Computed values

HISS gives Rb2 Se4 Sn2 Sr1 (space group C2/m) a calculated band gap of 1.3 eV.

hybrid DFT (HSE06) predicts that a (100)-oriented surface of Cu2 Y1 Zn1 (space group Pnma) (10.2 Å film) has a calculated band gap of 0.0 eV.

DFT (r2SCAN) predicts that a (11-20)-oriented surface of CuAlSe2 (copper aluminium diselenide) (space group R3m) (9.9 Å film) has a calculated band gap of 0.7 eV. In the lab, bulk CuAlSe2 (I-42d) shows a band gap of 2.5 eV (optical absorption and thermoreflectance).

DFT (PBEsol) gives the (100) surface of Rb4GaI5 (space group I4) (16.9 Å film) a calculated band gap of 3.0 eV.

hybrid DFT (HSE06) predicts that Al4 Cu5 Ni1 (space group Cm) has a calculated band gap of 0.0 eV.

DFT (r2SCAN) gives a (11-20)-oriented surface of As1 Ba1 Pd1 (space group P-6m2) (8.6 Å film) a calculated band gap of 0.0 eV.

LC-ωPBE gives Cd3 Mg1 S1 Te4 Zn1 (space group Cc) a calculated band gap of 6.2 eV.

HSE12s+SOC predicts that a (11-20)-oriented surface of As1 Bi1 Hg1 (space group R3m) (10.0 Å film) has a calculated band gap of 0.6 eV.

TPSS gives BaSrSH2 (space group C2/m) a calculated band gap of 2.3 eV.

BEEF-vdW gives Ge2 La3 Pt4 (space group C2/m) a calculated band gap of 0.0 eV.

hybrid DFT (HSE06) predicts that Cl2 Pt1 S1 (space group P-1) has a calculated band gap of 3.0 eV.

hybrid DFT (HSE06) gives a (010)-oriented surface of Sc1 Te3 Y1 (space group P2_1/m) (6.3 Å film) a calculated band gap of 1.5 eV.

DFT (PBEsol) predicts that a (110)-oriented surface of Mn2 Nb1 V1 (space group P4/mmm) (4.1 Å film) (remark: doubtful) has a calculated band gap of 0.0 eV.

HSE03 predicts that the (100) surface of Hf2TaNbGe2 (space group Immm) (3.8 Å film) has a calculated band gap of 0.0 eV.

hybrid DFT (HSE06) predicts that a (110) film of Mn2Fe3Co2 (about 11 Å thick (on the ordered crystal's own axes), with Ni for the outermost Co) has a calculated band gap of 0.0 eV.

DFT (PBEsol) gives a (11-20)-oriented surface of Ag1 Cu2 In2 Ni1 (space group P3m1) (6.6 Å film) a calculated band gap of 0.0 eV.

HISS predicts that Be1 Te2 Zn1 (space group Cm) has a calculated band gap of 3.0 eV.

hybrid DFT (HSE06) predicts that a thin (110)-oriented layer of In1 Pt1 Y2 (about 10 Å thick (on the ordered crystal's own axes), with Ga for the outermost In) has a calculated band gap of 0.0 eV.

DFT (PBEsol) predicts that a (001)-oriented surface of Co8 Ir1 (space group I4/mmm) (7.0 Å film) has a calculated band gap of 0.0 eV.

HSE12s predicts that Ce2 In1 Pt2 (space group P4/mbm) has a calculated band gap of 0.0 eV.

DFT (PBEsol) gives a (001)-oriented surface of Cu1 O4 Sr1 (space group P-1) (6.1 Å film) a calculated band gap of 0.0 eV.

DFT (r2SCAN) gives Nb5In2 (space group C2/m) a calculated band gap of 0.0 eV.

HSEsol predicts that a (0001)-oriented surface of Mo1 Ru2 (space group P6_3/mmc) (6.5 Å film) has a calculated band gap of 0.0 eV.

optPBE-vdW predicts that Ge2 Ni1 Ru1 Ti2 (space group Pmn2_1) has a calculated band gap of 0.0 eV.

PBEsol+DMFT predicts that Nb1 Rh1 (space group Pmma) has a calculated band gap of 0.0 eV. When Nb1 Rh1 (Pmma) is measured, the band gap is 0 eV (B19, a metal, no gap).

HISS predicts that a (10-11)-oriented surface of Cr6 Ge6 Sc1 (space group P6/mmm) (3.8 Å film) has a calculated band gap of 0.0 eV.

r2SCAN+rVV10 gives the (010) surface of Ca2Fe2Ge2N (space group C2/m) (7.9 Å film) a calculated band gap of 0.0 eV.

HISS predicts that the (100) surface of BaMg2AgZn (space group I4mm) (9.1 Å film) has a calculated band gap of 0.0 eV.

DFT (r2SCAN) predicts that Mg4 S1 Se3 Te1 Zn1 (space group P1) has a calculated band gap of 2.9 eV.

HSE03 predicts that V2O3 (space group R-3) has a calculated band gap of 0.0 eV. Measurements on V2O3 (phase not stated) find a band gap of 0.6 eV (approximate, insulating phase below about 150 K).

PBEsol+DMFT predicts that a (010)-oriented surface of Lu1 Ni1 (space group Pnma) (4.0 Å film) has a calculated band gap of 0.0 eV.

HISS predicts that a two-dimensional crystal of Bi2 S3 Sb2 Se3 (space group Pmc2_1) (2 layers) has a calculated band gap of 1.7 eV.